DFT results

crystal, space group, experiment, theory, volume [A^3/atom]
CsPaO3, Cmcm, -, r2SCAN+rVV10, 19.8
NiCuZn, Cmmm, -, DFT-r2SCAN, 11.6
Th3In2Po3, P4/mmm, -, DFT-r2SCAN, 34.2
InSbO4, Cmmm, -, r2SCAN+rVV10, 12.2
KPa4Sb5, R-3m, -, DFT-PBE, 31.9
Rb7GdO5, P1, -, DFT-r2SCAN, 24.6
SrBi2O6, P-31m, volume 15.77 Å³/atom (diffraction), r2SCAN+rVV10, 15.8
CdAl2Se2S2, C2, -, DFT-PBEsol, 23.6